Calculated properties

Q: What does r2SCAN meta-GGA give for orthorhombic TmTe2 in Pnnm, No. 58?
A: The formation energy from the elements is -1.31 eV atom⁻¹.

Q: What does DFT (PBEsol) give for Tl2HgCdInTa3O14 in C2/c?
A: The incompressibility is 151 GPa.

Q: What does r2SCAN meta-GGA give for a (001)-oriented surface of orthorhombic Cs2NiPt3Ge4 in I2_12_12_1, No. 24 (no spin)?
A: The work function φ is 1.13 eV.

Q: What does an estimate of Ce³⁺'s light (PBEsol ΔSCF and a learned potential's force constants, scaled to measurement) give for NaGdO2 in R-3m?
A: The predicted energy of the 5d–4f luminescence of Ce³⁺ is 2.66 eV.

Task: estimate the r2SCAN+rVV10 result for Cs2Cu3Au3S4 in P-3m1.
Answer: net magnetization 0.00 μ_B/atom

Task: estimate the r2SCAN+rVV10 result for tetragonal In8As7PS32 in P-4, No. 81.
Answer: mass density 3.44 g/cc, E_hull (compound itself excluded from the hull) 74 meV atom⁻¹ and atomisation energy per atom 3.34 eV atom⁻¹

Task: estimate the r2SCAN meta-GGA result for a neutral Ni vacancy in monoclinic WNiPt in P2_1/m, No. 11 (Ni-rich).
Answer: E_form 1.80 eV

Task: estimate the r2SCAN+rVV10 result for monoclinic NaAgSc2O4 in P2/m, No. 10.
Answer: formation energy from the elements -2.80 eV atom⁻¹

Task: estimate the G₀W₀@r2SCAN result for trigonal NaLaSi2Te2O12 in P312, No. 149.
Answer: calculated G₀W₀ quasiparticle band gap 6.50 eV

Task: estimate the r2SCAN meta-GGA result for a (100)-oriented surface of cubic YTi7N8 in Fm-3m, No. 225.
Answer: surface energy 1.26 J/m²

Q: What does DFT (PBEsol) give for monoclinic Zr8GeSi7 in Pm, No. 6?
A: The incompressibility is 150 GPa.

Task: estimate the r2SCAN meta-GGA result for orthorhombic CaAgAsO4 in Cmcm, No. 63.
Answer: modulus of rigidity 38 GPa and E 101 GPa

Task: estimate the r2SCAN meta-GGA result for tetragonal Zr4NbN5 in I4/mmm, No. 139.
Answer: formation energy from the elements -1.77 eV atom⁻¹

Q: What does r2SCAN+rVV10 give for orthorhombic Sc2Se3 in Fddd, No. 70?
A: The modulus of rigidity is 37 GPa and the E is 90 GPa.

Task: estimate the r2SCAN meta-GGA result for Hf3Al3C5 in P63/mmc.
Answer: modulus of rigidity 174 GPa and E 411 GPa

Task: estimate the r2SCAN meta-GGA result for Ca2CuAlAs2Se in P2/m.
Answer: volume per atom 21.7 Å³/atom

Task: estimate the HSE06 hybrid DFT result for orthorhombic Li5MgNbP4 in Pmmn, No. 59.
Answer: calculated smallest direct gap 1.73 eV

Task: estimate the r2SCAN meta-GGA result for monoclinic NaTi6O11 in C2/m, No. 12.
Answer: formation energy from the elements -3.12 eV atom⁻¹

Task: estimate the vdW-DF3-opt2 result for monoclinic Ba8Zr3TiSe2S14 in C2/m, No. 12.
Answer: volume per atom 27.1 Å³/atom

Task: estimate the r2SCAN meta-GGA result for Cu5MnSe4 in Imma.
Answer: formation energy from the elements -0.30 eV atom⁻¹

Task: estimate the r2SCAN meta-GGA result for Nb15VMn15Si in R3m.
Answer: mass density 8.43 g/cc, E_hull (compound itself excluded from the hull) 113 meV atom⁻¹, atomisation energy per atom 4.79 eV atom⁻¹ and DOS(EF) 0.36 per eV per atom

Task: estimate the r2SCAN meta-GGA result for tetragonal Cs2SrTaO4F in P4/nmm, No. 129.
Answer: mass density 4.72 g/cc and atomisation energy per atom 5.45 eV atom⁻¹

Q: What does DFT (PBEsol) give for tetragonal BaAl5Si2 in P4/mmm, No. 123?
A: The volume per atom is 20.5 Å³/atom.

Task: estimate the r2SCAN meta-GGA result for AlTi35N40 in P4mm.
Answer: formation energy from the elements -1.79 eV atom⁻¹